Simulation summary

NdN in P63mc by DFT (PBE) -> volume 20.2 Å³/atom [experiment: NdN (Fm-3m): volume = 17.18 Å³/atom (diffraction)]
Na2C2O4 in P-1 by hybrid DFT (HSE06) -> volume 12.3 Å³/atom [experiment: Na2C2O4 (P21/c): volume = 11.92 Å³/atom (295 K, diffraction)]